{"formula": "CrMnIrNi", "sg": "Pmmm, orthorhombic", "xc": "PET-OMat-S (machine-learned potential)", "remark": "not the ground state", "enthalpy of formation [eV/atom]": -0.2}
{"formula": "WRh3", "sg": "Pm-3m", "xc": "r²SCAN+rVV10", "enthalpy of formation [eV/atom]": -0.2}
{"formula": "SnTeS4", "sg": "P2/m, monoclinic", "xc": "PET-OMAD-S+D3(BJ) (machine-learned potential)", "enthalpy of formation [eV/atom]": -0.3}
{"formula": "BaAg2GeSi", "sg": "I4mm, tetragonal", "xc": "r2SCAN", "enthalpy of formation [eV/atom]": -0.3}
{"formula": "NiTi2Te4", "sg": "C2/m, monoclinic", "xc": "N12", "enthalpy of formation [eV/atom]": -0.6}
{"formula": "CClN", "sg": "I4mm", "xc": "r²SCAN+D3(BJ)", "enthalpy of formation [eV/atom]": 0.3}
{"formula": "L10 iron platinum", "sg": "P4/mmm, tetragonal", "xc": "SCAN", "enthalpy of formation [eV/atom]": -0.5, "measured": "formation enthalpy = -45.9 kJ/mol (give or take 0.02)"}
{"formula": "CoVO3F", "sg": "Cmc21, orthorhombic", "xc": "PBE+U", "enthalpy of formation [eV/atom]": -2.0}
{"formula": "Sc3InAlN5", "sg": "R3m, rhombohedral", "xc": "PET-MAD-S 1.6 (machine-learned potential)", "enthalpy of formation [eV/atom]": -1.6}
{"formula": "Bi2ScSbTe6", "sg": "Pm, monoclinic", "xc": "HSE06", "remark": "doubtful: it includes the strain energy of another functional's geometry", "enthalpy of formation [eV/atom]": -0.5}
{"formula": "Zn3Hg3Se5Te", "sg": "C2/m, monoclinic", "xc": "MS1", "remark": "doubtful: it includes the strain energy of another functional's geometry", "enthalpy of formation [eV/atom]": -0.1}
{"formula": "ZrRuCoAl", "sg": "F-43m, cubic", "xc": "TM", "enthalpy of formation [eV/atom]": -0.6}
{"formula": "Cu9Se8", "sg": "Fm-3m", "xc": "r2SCAN", "remark": "doubtful: it includes the strain energy of another functional's geometry", "enthalpy of formation [eV/atom]": -0.2}
{"formula": "ReFe2Al", "sg": "F-43m", "xc": "r²SCAN-L", "enthalpy of formation [eV/atom]": -0.1}
{"formula": "TaW2Rh", "sg": "Fm-3m, cubic", "xc": "BEEF-vdW", "enthalpy of formation [eV/atom]": 0.2}
{"formula": "NaLaTi2O6", "sg": "P4/mmm", "xc": "AM05", "remark": "doubtful: it includes the strain energy of another functional's geometry", "enthalpy of formation [eV/atom]": -3.2}
{"formula": "Zr2MnIr2CuAl2", "sg": "Fmm2, orthorhombic", "xc": "GAM", "enthalpy of formation [eV/atom]": -0.4}
{"formula": "Ba4Ge2N4Br2ICl", "sg": "P1, triclinic", "xc": "PBEsol", "enthalpy of formation [eV/atom]": -1.2}
{"formula": "Ba2CaTaO6", "sg": "C2/m, monoclinic", "xc": "r2SCAN", "enthalpy of formation [eV/atom]": -3.1}
{"formula": "Ca3HfSnO7", "sg": "I4mm, tetragonal", "xc": "r2SCAN", "enthalpy of formation [eV/atom]": -3.0}
{"formula": "WMoO6", "sg": "P3m1", "xc": "PBEsol", "enthalpy of formation [eV/atom]": -2.1}
{"formula": "AsSb", "sg": "C2/m", "xc": "r²SCAN+rVV10", "enthalpy of formation [eV/atom]": 0.0}
{"formula": "BaIrPb", "sg": "P4/nmm, tetragonal", "xc": "SCAN", "remark": "doubtful: it includes the strain energy of another functional's geometry", "enthalpy of formation [eV/atom]": -0.2}
{"formula": "Co7Ir", "sg": "I4/mmm, tetragonal", "xc": "PBEsol", "enthalpy of formation [eV/atom]": 0.1}